Calculated properties

We ran PET-OMAD-S (machine-learned potential) on hafnium digermanide (HfGe2) (Cmcm) and found that its volume is 17.4 Å³ per atom. Experimentally, it has a volume of 18.03 Å³/atom (diffraction).
We ran PET-MAD-S 1.6 (machine-learned potential) on Ga4N2PAs (I-42m) (under biaxial strain of +3% in the (110) plane, other dimensions fixed) and found that its energy relative to the unstrained cell is 23.09 meV/atom and its mean in-plane stress, positive in tension is 7.149 GPa.
When ZrZnN2 (Ima2) is calculated with DFT-PBEsol, the volume is 17.6 Å³ per atom.
We ran DFT (LDA) on Hf3Na2Cl8 (R-3m) (remark: doubtful: it includes the strain energy of another functional's geometry) and found that its energy of formation is -1.65 eV per atom.
We ran DFT-PBEsol on rock-salt lithium chloride (under biaxial strain of +2% in the (110) plane, other dimensions fixed) and found that its lowest optical phonon at the zone centre (negative if imaginary) is 166.1 cm⁻¹, its mean electronic relative permittivity is 3.027 and its long-wavelength refractive index (mean over directions) is 1.740. As measured, unstrained LiCl (Fm-3m) has an electronic permittivity of 2.78 and a refractive index of 1.662 (at 589.3 nm, immersion method).
When 1T-platinum(IV) selenide (P-3m1) (uniaxial [1-100] strain of -2.4%) is calculated with PBE+D3(BJ), the lattice constant a is 3.713 Å, the lattice constant c is 4.870 Å, the density is 9.930 g/cm³, the mean distance to the nearest neighbour is 2.509 Å, the shortest distance from Se to its first shell of neighbours is 2.509 Å and the longest distance from Se to its first shell of neighbours is 2.526 Å. In experiments on unstrained PtSe2 (CdI2 type, P-3m1), a = 3.732, c = 5.072 Å. In experiments on unstrained PtSe2 (P-3m1), the density is 9.53 g/cm³.
When Co2RhRu (P3m1) (under biaxial strain of +1.5% in the (0001) plane) is calculated with DFT-PBEsol, the strain normal to the (0001) plane is -1.021 %.
When SnGe2SiO8 (Cmm2) is calculated with DFT-PBE (remark: doubtful: it includes the strain energy of another functional's geometry), the energy relative to the Cmmm order is 8.391 meV/atom.
We ran DFT (LDA) on BiSn (Fm-3m) (remark: without LO-TO splitting) and found that its top optical phonon is 83 cm⁻¹.
We ran DFT-r2SCAN on Ga2InBN4 (P3m1) and found that its mean electron mass is 0.20 electron masses.
When Mn3AlC (Pm-3m) is calculated with DFT-r2SCAN, the density of states within about 0.2 eV of the Fermi level is 0.548 states/eV per atom, the spin polarisation near the Fermi level is -36.96 % and the largest spin moment on one atom is 3.232 μB. Experiment gives it an ordered moment of 1.25 μB (perovskite type, for Mn).
When AlBN2 (Amm2) (at 4 GPa) is calculated with PBE+D3(BJ), the longest distance from B to its first shell of neighbours is 1.579 Å and the change in volume is -7.722 %.
When GaSc2N3 (P-3m1) (under biaxial strain of -1.5% in the (0001) plane) is calculated with DFT-PBE, the lowest optical phonon at the zone centre (negative if imaginary) is 114.4 cm⁻¹.
When WTaS2Se2 (P3m1) (under biaxial strain of +1.5% in the (0001) plane) is calculated with PBE+D3(BJ), the density of states within about 0.2 eV of the Fermi level is 0.432 states/eV per atom, the energy relative to the unstrained cell is 6.272 meV/atom and the mean in-plane stress, positive in tension is 3.554 GPa.
When a free-standing 2D crystal of VAlTe4 is calculated with DFT-PBE (remark: not the ground state), the density of states within about 0.2 eV of the Fermi level is 0.572 states/eV per atom, the spin polarisation near the Fermi level is 45.50 % and the largest spin moment on one atom is 1.054 μB.
We ran DFT (LDA) on MgCdSe2 (Cm) (at the lattice parameters of CdMnSe2) and found that its hole mass (harmonic mean over directions) is 0.321 m_e.